Simulation summary

Mg1 Pb3 Se1 Te3 (R3m) / HSEsol / theoretical Eg^dir 1.534 eV
Cl2 F2 In1 Rb1 (P4/mmm), same cell size and shape as CsInF2Cl2 / HSE06 / theoretical Eg^dir 4.895 eV / median energy of optical excitations 11.94 eV
β-cristobalite SiO2 (I-42d), +3% uniaxial strain along [100], other dimensions held / HSE06 / theoretical Eg^dir 7.408 eV [experimental value: unstrained SiO2 (P42/mnm): optical gap = 8.75 eV (single crystal, 290 K, optical absorption threshold)]
Bi1 Ga2 O8 Sb1 (Cmmm) / BEEF-vdW (remark: doubtful: the gap is so narrow that the bands may be crossed or inverted) / theoretical Eg^dir 0.373 eV